Computed values

With GGA-PBE, we obtain for ordered Mg0.25Cd0.25Zn0.5O (space group Pm) a formation energy from the elements of -1.61 eV atom⁻¹. Calculations on Al4CuRu (space group R-3m) with GGA-PBEsol yield a density of states within about 0.4 eV of the Fermi energy of 0.388 states/eV per atom. With r²SCAN, we obtain for AgSbTe2 (space group P4/mmm) a density of states within about 0.4 eV of the Fermi energy of 0.407 states/eV per atom. With GGA-PBE, we obtain for Ge2O5Zn (space group Cmcm) a formation energy from the elements of -1.48 eV atom⁻¹. With LDA, we obtain for the (001) AgW2 surface (space group Fmmm) (20.8 Å film) a surface energy of 4.17 J m⁻². Calculations on AlGa2GeLi2 (space group P1) with GGA-PBEsol yield a density of states within about 0.4 eV of the Fermi energy of 0.254 states/eV per atom. Calculations on the (010) HfO4Sn surface (space group P2_1/m) (6.9 Å film) with GGA-PBE yield a valence band maximum below the vacuum level of 6.96 eV. Calculations on 1T-CrTe2 with rev-vdW-DF2 yield a length of lattice vector a of 3.789 Å, a cell parameter along the c axis of 6.079 Å, a crystal density of 6.751 g/cm3, an average nearest-neighbor distance ⟨dNN⟩ of 2.684 Å and a mean interlayer d-spacing of 6.079 Å. In the lab, it shows a = 3.782, c = 6.02 Å (single crystal, 120 K, single-crystal X-ray diffraction). Calculations on the (110) B4CoMn surface (space group Pmm2) (4.7 Å film) with LDA (remark: doubtful) yield a density of states within about 0.2 eV of the Fermi energy of 0.568 states/eV per atom. Calculations on a Si(Ga) center (site 1 of 4) in ordered GaP0.25As0.75 (space group R3m) (under -0.5% of biaxial strain in the (0001) plane ({111} on the underlying cubic axes), 1 in 16) with GGA-PBE yield a length of lattice vector a of 4.001 Å, a cell parameter along the c axis of 39.47 Å, a mean dopant–neighbour distance over the 4 closest atoms of 2.375 Å and a relative change in volume per atom of 0.073 %. Calculations on ordered Hf0.5Zr0.5O2 (space group P-4m2) with SCAN yield a calculated largest spacing between adjacent energy levels near the Fermi level of 4.791 eV and a calculated energy of the lowest unoccupied state relative to the highest occupied state of 4.791 eV. Calculations on GeSi5 (space group Imm2) with r²SCAN (remark: doubtful: it includes the strain energy of another functional's geometry) yield a formation energy from the elements of 0.01 eV atom⁻¹. With optB88-vdW, we obtain for a neutral Va(Si) center in O6Sc2SiZn (space group P2_1/c) (40-atom cell) a calculated largest spacing between adjacent energy levels near the Fermi level of 4.219 eV and a calculated energy of the lowest unoccupied state relative to the highest occupied state of 0.000 eV. With GGA-PBE, we obtain for ordered Sn0.5Ge0.5O2 (space group P2_1/c) a cell volume per atom of 11.1 Å³ per atom. Calculations on the (001) Au2Nb3 surface (space group I4/mmm) (22.7 Å film) with GGA-PBEsol yield a density of states within about 0.2 eV of the Fermi energy of 0.777 states/eV per atom. With r²SCAN, we obtain for a P(As) center (site 1 of 4) in Al5As6Ga (space group Pmm2) (1 in 12) a length of lattice vector a of 4.003 Å, a length of lattice vector b of 12.01 Å, a cell parameter along the c axis of 5.651 Å, a mean dopant–neighbour distance over the 4 closest atoms of 2.391 Å and a relative change in volume per atom of -0.938 %. Calculations on a N(O) center (site 3 of 4) in Mg6O7Zn (space group R-3m) (14.3% N) with revTPSS (remark: doubtful) yield a total spin magnetic moment of the cell of 0.235 Bohr magnetons and a largest atomic spin magnetic moment of 0.168 Bohr magnetons. Calculations on the (010) ordered In0.5Al0.5GaS3 surface (space group Cm) (5.5 Å film) with HSE06@PBE yield an E_vac − E_CBM of 3.98 eV. With GGA-PBE, we obtain for the (111) NiW3 surface (space group Pm-3m) (6.7 Å film) an E_vac − EF of 4.99 eV. With GGA-PBEsol, we obtain for the (010) ordered W0.5Mo0.5Si2 surface (space group Cmmm) (11.7 Å film) an E_vac − EF of 4.49 eV. With r²SCAN, we obtain for a neutral Cu vacancy in CuRh2Se4 (space group I41/amd) (28-atom cell) an average nearest-neighbor outward relaxation at the defect site of -0.019 Å and a greatest distance moved by any host atom of 0.040 Å. Calculations on the (110) CoFe2Pd surface (space group P4/mmm) (5.8 Å film) with GGA-PBE yield an E_vac − EF of 4.71 eV. With GGA-PBE, we obtain for La substituting for Sr in tetragonal SrC2 (space group I4/mmm) (1 in 8) (remark: doubtful: the moment doesn't fit the electron count, so bands are partly filled on this k-mesh) a total spin magnetic moment of the cell of 0.552 Bohr magnetons and a largest atomic spin magnetic moment of 0.030 Bohr magnetons. With LDA, we obtain for a sheet of ordered PbSnS1.5Se1.5 (space group C2/m) (2 layers) (remark: doubtful: the average over energy may be far from the value at the Fermi level itself, and can even change the other way) a density of states within about 0.2 eV of the Fermi energy of 0.521 states/eV per atom. With r²SCAN, we obtain for the (010) NbO4Ti surface (space group Cmmm) (10.0 Å film) a density of states within about 0.2 eV of the Fermi energy of 0.595 states/eV per atom. Calculations on the (110) CuNi surface (space group P4/nmm) (5.3 Å film) with MEAM (force field) yield a surface energy of 1.61 J m⁻². Calculations on the (001) Mo2Si6W surface (space group C222) (13.2 Å film) with HSE (remark: doubtful: the step to a band edge, which was taken from another method's bands, may not hold here) yield a calculated band-gap energy of 0.00 eV. Calculations on Cs6Se4Zn (space group P6_3mc) with PET-OMat-S (machine-learned potential) yield a bulk modulus of 15 GPa. Calculations on Sc8InGaAl2N12 (space group P-1) with GGA-PBE (remark: doubtful) yield a ⟨ε∞⟩ of 9.311 and a n∞ (orientational average) of 3.051. Calculations on Cs3SbAsI9 (space group P3m1) with GGA-PBEsol yield a harmonic mean of the directional hole effective masses of 1.033 m_0 and an energy relative to the composition-weighted average of Cs3Sb2I9 and Cs3As2I9 in their P-3m1 forms of -1.157 meV atom⁻¹. With SevenNet-l3i5 (machine-learned potential), we obtain for NiSi2Zr (space group Pmn2_1) a lowest optical phonon frequency at Γ (imaginary shown as negative) of 92.09 cm-1. Calculations on the (010) AuCdSn8 surface (space group C222) (11.8 Å film) with GGA-PBEsol yield an E_vac − EF of 4.04 eV.